Calculated properties

CuBiO2 [P4mm] by PBE+D4+U => average volume per atom 14.0 A^3/atom
cubic SrTiO3 [Pm-3m], +0.75% biaxial strain in the (001) plane by DFT-LDA => electron effective mass 0.52 m₀; vs observed: SrTiO3 (Pm-3m): electron mass = 1.5 mₑ (a cyclotron mass, at a low temperature, by quantum oscillations, on electron-doped single crystals)
tetragonal TlInTe2 [I4/mcm] by r2SCAN meta-GGA => average volume per atom 34.1 A^3/atom; vs observed: volume = 32.28 Å³/atom (diffraction)
zirconium platinum selenide (ZrPtSe4) [#164] by optB88-vdW => DOS within ~0.2 eV of EF 0.112 states/eV per atom
cubic TiLaO3 [#221] by DFT-LDA => DOS within ~0.2 eV of EF 0.397 states/eV per atom
lead germanide (PbGe5) [#4], +2% equibiaxial strain in (001) by DFT (PBEsol) (remark: doubtful) => E(ε) − E(0) 5.375 meV/atom
LiAgCl2 [P4/mmm] by LDA+SOC => direction-averaged hole mass mh (harmonic mean) 0.585 m₀
eta-InCu2 by DFT (PBE) => average volume per atom 15.6 A^3/atom
AuCoSi2As2 [#160] by MACE-MPA-0 (machine-learned potential) => formation energy from the elements 0.03 eV/atom
In2Te5 [I4/m] by DFT (PBEsol) => min. optical phonon freq. at Γ (imag. as negative) 38.77 cm^-1
MnVO4 [Pmn21], +2.25% shear strain between [100] and [001] by DFT (PBE) => DOS within ~0.4 eV of EF 0.336 states/eV per atom, spin polarization ratio near the Fermi energy 67.08 %, maximum local spin moment 2.476 Bohr magnetons, E(ε) − E(0) 0.353 meV/atom, shear stress τ 1.141 GPa
Mg3Zn2O5 [R-3m], +3% uniaxial strain along [0001] by DFT-LDA => direction-averaged hole mass mh (harmonic mean) 1.143 m₀